First-principles data

Calculations on NpPt$_2$Ge$_2$ (P2$_1$/c, No. 14) with PBEsol yield a calculated band gap of 0.0 eV. With r²SCAN, we obtain for titanium(III) oxyfluoride (TiOF) (Pmmn, No. 59) a calculated band gap of 0.0 eV. Calculations on inverse spinel magnesium indium sulfide (Imma, No. 74) with DD-r²SCANH with spin-orbit coupling yield a calculated band gap of 2.4 eV. Calculations on VFeBe$_4$ (P$\bar{3}$m1, No. 164) with HSE06 yield a calculated band gap of 0.0 eV. When Ca3Fe2O5Cl2 (I4/mmm) is measured, the band gap is 2.08 eV (ellipsometry). Calculations on Ca$_3$Fe$_2$O$_5$Cl$_2$ (I4/mmm, No. 139) with r²SCAN+U yield a calculated band gap of 2.6 eV. With r²SCAN, we obtain for silver(I) phosphate (Ag$_3$PO$_4$) (R3m, No. 160) a calculated band gap of 0.4 eV. Calculations on half-Heusler LiMgSb (F-43m) with r²SCANh yield a calculated band gap of 1.9 eV. Measurements on NbFeSb (F-43m) find a band gap of 0.51 eV (at an unstated temperature, from high-temperature transport measurements). Calculations on NbFeSb (P63mc) (no spin) with r²SCAN yield a calculated band gap of 0.3 eV.